GW (G0W0 from r2SCAN) predicts that monoclinic Ba3SrZn2As2Sb2 (Pm, monoclinic) has a calculated E_gap of 1.06 eV. HSE06 gives SrP6 (Fddd) a calculated E_gap of 0.00 eV. HSE06+D3 predicts that trigonal Sr2TeI2 (P-3m1, trigonal) (+1% (0001) biaxial strain) has a calculated E_gap of 3.62 eV. MS1 gives Ti6AgSn (P-6m2) a calculated E_gap of 0.00 eV. HSE06 gives orthorhombic Cd2SeTe (Pmm2, orthorhombic) a calculated E_gap of 1.34 eV. r2SCAN predicts that trigonal AlBN2 (P3m1, trigonal) (+0.5% (0001) biaxial strain) has a calculated E_gap of 4.95 eV. LDA (VWN) gives trigonal InGaAlAs3 (P3m1, trigonal) (under uniaxial strain of -1.5% in the [0001] direction) (remark: doubtful: the gap is so narrow that the bands may be crossed or inverted) a calculated E_gap of 0.11 eV. HSE06 gives monoclinic Mg2OS (Cm, monoclinic) a calculated E_gap of 3.33 eV. HSE06 gives rhombohedral In2Al2PAs3 (R3m, rhombohedral) (sheared by +3.38% between the [1-100] and [11-20] axes) a calculated E_gap of 1.37 eV. GW (G0W0 from r2SCAN) gives monoclinic CaMg2In2N4 (Cm, monoclinic) a calculated E_gap of 1.57 eV. TASK predicts that rhombohedral KB2SbO6 (R-3, rhombohedral) has a calculated E_gap of 5.08 eV. HSE06 gives rhombohedral PbZn4S4Te (R3m, rhombohedral) (remark: doubtful) a calculated E_gap of 0.20 eV. HSE06 gives rhombohedral In3Ga2B2Bi7 (R3m, rhombohedral) a calculated E_gap of 0.00 eV. HSE06 gives rhombohedral CaLaAsTe (R3m, rhombohedral) a calculated E_gap of 1.30 eV. HSE03 gives tetragonal CaGa2SiN4 (I-42m, tetragonal) a calculated E_gap of 2.89 eV. HSE06 gives cubic MgTiCu4 (F-43m, cubic) a calculated E_gap of 0.00 eV. LDA+U predicts that BaSr2Mn2O8 (R3m) has a calculated E_gap of 1.61 eV. PBEsol gives SrCa2NAs (P4/mmm) (on the lattice of SrCa2NSb) a calculated E_gap of 0.24 eV. r2SCAN gives AgAuSn (R-3m) a calculated E_gap of 0.00 eV. PBEsol predicts that monoclinic Cs2BaZn2Se3S (Cm, monoclinic) has a calculated E_gap of 1.65 eV. TASK predicts that monoclinic SnTiO3 (P2_1/m, monoclinic) (+2.4% (010) biaxial strain, out-of-plane dimension fixed) has a calculated E_gap of 2.77 eV. When unstrained SnTiO3 (R-3) is measured, the band gap is 1.82 eV (powder, diffuse reflectance). r2SCAN0 predicts that monoclinic Si (P2_1/m, monoclinic) (pressure: 2 GPa) has a calculated E_gap of 1.56 eV. In experiments on Si (Fd-3m) at ambient pressure, the band gap is 1.17 eV (indirect). r2SCAN predicts that tetragonal Rb2SCl4I2 (I4/mmm, tetragonal) has a calculated E_gap of 1.20 eV. optB88-vdW gives cubic Mn2CoSn (F-43m, cubic) (+2% (111) biaxial strain) a calculated E_gap of 0.00 eV. HISS predicts that zinc-blende CuO (under uniaxial strain of -2.4% in the [110] direction) has a calculated E_gap of 0.00 eV. DD-RSH-CAM predicts that tetragonal KNa2PO4 (I-42m, tetragonal) has a calculated E_gap of 9.12 eV. TPSS predicts that cubic TiTaMnIr (F-43m, cubic) has a calculated E_gap of 0.00 eV. LDA gives orthorhombic SiGe (Pmma, orthorhombic) (+4.5% (010) biaxial strain) a calculated E_gap of 0.00 eV. Measurements on Si0.5Ge0.5 (alloy, amorphous) find an optical gap of 1.43 eV (film, hydrogenated a-Si,Ge:H, about 50 at.% Ge, magnetron sputtered, Tauc plot). HSE06 gives zinc-blende CdS (F-43m, cubic) (uniaxially strained by +2.4% along [111], zero transverse strain) a calculated E_gap of 1.70 eV. As measured, unstrained CdS (sphalerite, F-43m) has a band gap of 2.42 eV (298 K). WC gives tetragonal MgS (P4_2/mnm, tetragonal) (in the MgSe lattice) a calculated E_gap of 2.59 eV. HSE12 gives orthorhombic La2Ag3AuSi4 (C222, orthorhombic) (pressure: 3 GPa) a calculated E_gap of 0.00 eV. LC-ωPBE predicts that tetragonal LaCu2BiO2Se2 (P4mm, tetragonal) (+0.5% (100) biaxial strain) has a calculated E_gap of 5.39 eV.